Calculated properties

r²SCAN run on Y2Pt4InGa (space group No. 164) finished: formation energy from the elements = -1.10 eV per atom
RPA@r2SCAN run on NiAs-type PtSb finished: formation energy from the elements = -0.41 eV per atom; vs experiment: formation enthalpy -105 kJ/mol (298.15 K, direct synthesis calorimetry)
r²SCAN run on WMoCo3Al3 (space group No. 25) finished: formation energy from the elements = -0.11 eV per atom
PBEsol run on Bi2RuCoO6 (space group C2/m) finished: formation energy from the elements = -0.99 eV per atom